Simulation summary

GaAlNP (space group Cm), under biaxial strain of -1% in the (010) plane by PBE (remark: doubtful: the gap is so narrow that the bands may be inverted) => effective mass of electrons 0.15 m0
indium metal (space group R$\bar{3}$m) by AM05 => DOS within ~0.4 eV of E$_{F}$ 0.442 states/eV per atom
La2PbHfO6 (space group R-3), +1.5% biaxial strain in the (0001) plane by PBE => perpendicular strain ε$_{⊥}$ along the (0001) normal -0.839 %
Hf$_{4}$CoIr$_{3}$Sb$_{4}$ (space group P$\bar{4}$3m) by LDA => lowest q = 0 optical phonon frequency ν$_{opt}$ (minus sign if imaginary) 94.32 cm-1
TaNb$_{2}$V$_{3}$N$_{6}$ (space group Pm) by PBEsol => E$_{form}$ -1.3 eV atom⁻¹
cubic zirconium(IV) oxide (space group Fm$\bar{3}$m), at 6 GPa by PBEsol => calculated lowest direct bandgap 3.745 eV [experimental value: ZrO2 (monoclinic, P21/c) at ambient pressure: smallest direct gap 5.3 eV (electron energy loss spectroscopy)]
Bi$_{2}$Sb$_{4}$SeTe$_{8}$ (space group Cm) by PBE+D3(BJ) (remark: doubtful: the gap is so narrow that the bands may be crossed or inverted) => calculated band gap E$_{g}$ 0.1 eV
zirconium silicon sulfide (space group P4/nmm), under biaxial strain of +1% in the (001) plane by revPBE => E$_{strained}$ − E$_{unstrained}$ 2.421 meV per atom, half-trace of the in-plane stress tensor (compression negative) 2.216 GPa
NbSiO$_{4}$ (space group I$\bar{4}$m2) by PBE => cell volume per atom 11 Å³ per atom
K$_{2}$TaNbO$_{6}$ (space group P4/mmm) by WC => E$_{form}$ -2.7 eV atom⁻¹
KEuPd$_{5}$Zn$_{5}$ (space group Cmm2), at the lattice parameters of KEuPd$_{5}$Cu$_{5}$ by PBEsol => largest single-site spin moment (m$_{max}$) 6.491 Bohr magnetons
ordered Ta$_{0.2}$Nb$_{0.8}$P (space group P$\bar{6}$m2) by PET-OMAD-S (machine-learned potential) => lowest q = 0 optical phonon frequency ν$_{opt}$ (minus sign if imaginary) 87.73 cm-1
Mn$_{3}$HgSeSTe$_{2}$ (space group P3m1) by PBEsol (remark: doubtful) => DOS within ~0.2 eV of E$_{F}$ 0.312 states/eV per atom, spin polarisation near the Fermi level -43.76 %
HoSb (space group Fm-3m), on the lattice of HoBi by r²SCAN => net magnetic moment μ 2.0 μ_B/atom
orthorhombic HgNa2GeO4 (space group #25) by revPBE => cell volume per atom 13 Å³ per atom
Lu$_{4}$Ti$_{3}$O$_{12}$ (space group R$\bar{3}$), under biaxial strain of -3% in the (0001) plane by SevenNet-0+D3(BJ) (machine-learned potential) => cell volume per atom 11 Å³ per atom
RuMoN$_{2}$ (space group R$\bar{3}$m), at 4 GPa by PBE+SOC => calculated band gap E$_{g}$ 0.0 eV
w-indium mononitride, under biaxial strain of +1% in the (11$\bar{2}$0) plane by GFN1-xTB (tight binding) => E$_{strained}$ − E$_{unstrained}$ 1.356 meV per atom, half-trace of the in-plane stress tensor (compression negative) 1.236 GPa
Hf$_{4}$CN$_{2}$ (space group I$\bar{4}$m2), -2.4% biaxial strain in (100), no Poisson relaxation by PET-MAD-S 1.6 (machine-learned potential) => E$_{strained}$ − E$_{unstrained}$ 26.07 meV per atom, half-trace of the in-plane stress tensor (compression negative) -13.80 GPa
ordered Sn$_{0.125}$Ge$_{0.625}$Si$_{0.25}$ (space group R3m), under biaxial strain of -1.5% in the (0001) plane by LDA => cell volume per atom 22 Å³ per atom
Sn2OS (space group P-4m2), on the lattice of Pb2OS by HSE06@PBE => calculated band gap E$_{g}$ 0.7 eV
WSeS (space group P-3m1), +2.4% uniaxial strain along [1-100] by PBE+D3(BJ) => unit-cell parameter a 3.269 Å, c-axis length 24.85 Å, density 8.637 g/cm3, mean nearest-neighbour (NN) spacing 2.473 Å, minimum distance from S to its nearest neighbors 2.421 Å, longest S bond length in the first coordination shell 2.442 Å
ScAlSi$_{2}$O$_{7}$ (space group C2) by PBE => E$_{form}$ -3.0 eV atom⁻¹
W$_{7}$Ta (space group P$\bar{4}$m2) by PET-OMat-S (machine-learned potential) => B$_{0}$ 273 GPa